Computed values

Formula & Space group & experiment & Functional & Result \\
\hline
orthorhombic In$_4$Te$_3$ (tetraindium tritelluride) & Pnnm, orthorhombic & formation enthalpy = -235.5 kJ/mol (powder, 298.15 K, bomb calorimetry of the reaction with Te to InTe) & vdW-DF-cx & formation energy -0.25 eV/atom \\
orthorhombic ZnSeO$_3$ (zinc selenite) & Pbca, orthorhombic & a = 6.225, b = 11.976, c = 7.188 Å (diffraction, on the paper's own axes) & vdW-DF2 & lattice constant a 6.472 Å; lattice constant b 12.288 Å; lattice constant c 7.401 Å \\
rock-salt CaTe & Fm-3m & formation enthalpy = -263.6 kJ/mol (B1, 298.15 K) & GGA-PBE & formation energy -1.65 eV/atom \\
seligmannite (CuPbAsS$_3$) & - & - & r2SCAN+rVV10 & cohesive energy 3.65 eV per atom \\